DFT results

When Mn₂Mo₃O₈ (P6₃mc, No. 186) is calculated with B3LYP, the a is 5.830 angstrom and the lattice constant c is 10.371 angstrom. In the lab, it shows a = 5.795 Å (Zn2Mo3O8 type, hexagonal).

When CeNiC₂ (Amm2, No. 38) is calculated with DFT-LDA, the a is 3.759 angstrom, the lattice parameter b is 4.466 angstrom and the lattice constant c is 5.851 angstrom. As measured, CeNiC2 (Amm2) has a = 3.874, b = 4.546, c = 6.159 Å (orthorhombic Amm2, 293 K, single crystal XRD, on the paper's own axes).

We ran r²SCANh on A15 Mo₃Ga (Pm-3n, No. 223) and found that its a is 4.924 angstrom. In experiments on it, a = 4.944 Å (A15).

When RbAg₂SbS₄ (P3₂21, No. 154) is calculated with BLYP (remark: it relaxed far from the starting structure), the a is 6.885 angstrom and the lattice constant c is 18.699 angstrom. Experimentally, it has a = 6.63, c = 16.7 Å (diffraction).

When A15 Cr₃Ga is calculated with DFT (PBE), the a is 4.592 angstrom. In experiments on Cr3Ga (Pm-3n), a = 4.645 Å (Cr3Si type).

When monoclinic hafnium oxide (P2₁/c, No. 14) is calculated with DFT (PBEsol), the a is 5.097 angstrom, the lattice constant c is 5.267 angstrom and the unit-cell angle β is 99.65 degrees. In the lab, it shows a = 5.117, b = 5.175, c = 5.291 Å (on the paper's own axes).

We ran r²SCAN+D3 on K₂Sn₂S₅ (C2/c, No. 15) and found that its a is 11.044 angstrom, its lattice parameter b is 7.698 angstrom, its lattice constant c is 11.617 angstrom and its unit-cell angle β is 108.18 degrees.

We ran SCAN on α-lithium oxide and found that its a is 4.568 angstrom. As measured, it has a = 4.611 Å (anti-fluorite, 298 K).